DFT results

Formula & Symmetry & Case & Functional & Bulk modulus [GPa] & measured \\
\hline
BGaP2 & R3m & - & PET-OMat-S (machine-learned potential) & 104 & - \\
AlB2-type HfB2 & P6/mmm & - & PBEsol & 266 & bulk modulus = 210 GPa (298 K, derived from measured Young's and shear moduli; common value for TiB2, ZrB2 and HfB2) \\
CuTi & Pmma & - & PBEsol & 141 & - \\
AlPtNi & I4mm & - & PET-OMat-S (machine-learned potential) & 182 & - \\
zinc-blende AlAs & - & under an applied pressure of 8 GPa & PBEsol & 104 & AlAs (zincblende, F-43m) at ambient pressure: bulk modulus = 77 GPa \\
WSiN2 & P3m1 & - & PBEsol & 299 & - \\
CuLi2Ge & F-43m & - & PBEsol & 67 & - \\
ordered Mg0.5Zn0.5Se & R-3m & -1.2% axial strain in the [0001] direction & PBEsol & 75 & - \\
AuCu3-type Ga3Sc & - & - & PET-OMAD-S (machine-learned potential) & 78 & - \\
HfZr2CN2 & I4/mmm & - & r2SCAN & 258 & - \\
fluorite-type PtGa2 & Fm-3m & - & r2SCAN & 133 & - \\
cubic BAs & - & - & PET-OMAD-S (machine-learned potential) & 134 & bulk modulus = 148 GPa (zinc blende) \\
D022 Al3Nb & - & - & r2SCAN & 136 & - \\
ilmenite-type MgSiO3 & - & under an applied pressure of 6 GPa & PBEsol & 229 & MgSiO3 (ilmenite, R-3) at ambient pressure: bulk modulus = 210 GPa \\
NbW2CN2 & P3m1 & - & PBEsol & 375 & - \\
Na2BrF & P4/mmm & - & PBEsol & 27 & - \\
Ti2TaHfN4 & I-4m2 & - & r2SCAN & 302 & - \\
Sn2NiPd & P-3m1 & - & PET-OMat-S (machine-learned potential) & 107 & - \\
B1 TaC & - & - & PBEsol & 346 & bulk modulus = 330 GPa (298 K, isothermal) \\
AlCoRhHf & P4mm & - & MACE-MPA-0 (machine-learned potential) & 182 & - \\
TaSi3C4 & P3m1 & - & GFN1-xTB (tight binding) & 180 & - \\
K4ZnP2 & R-3m & - & PET-OMAD-S (machine-learned potential) & 18 & - \\
SnCa & Cmcm & - & PBEsol & 42 & - \\
Ge3C & P-4m2 & - & PBEsol & 102 & - \\
monoclinic NbLaO4 & - & - & PBEsol & 129 & bulk modulus = 111 GPa \\
zinc-blende ZnSe & F-43m & -1.6% (001) biaxial strain & PBEsol & 70 & unstrained ZnSe (F-43m): bulk modulus = 59 GPa (polycrystal, 298 K) \\
Bi2Mg2Ba & P-3m1 & - & PET-OMAD-S (machine-learned potential) & 32 & - \\
Mg2CaN2 & P-3m1 & - & PBEsol & 107 & - \\
alpha-Bi2Mg3 & - & - & PET-OMAD-S (machine-learned potential) & 39 & bulk modulus = 37 GPa (trigonal CaAl2Si2-type, 300 K, equation of state fit to powder XRD) \\
rock-salt ZrC & Fm-3m & - & PBE & 223 & bulk modulus = 227.9 GPa (NaCl type) \\
fluorite-type LuH2 & - & - & PET-OMAD-S (machine-learned potential) & 110 & - \\
NbTiC2 & P4/mmm & - & PBEsol & 296 & - \\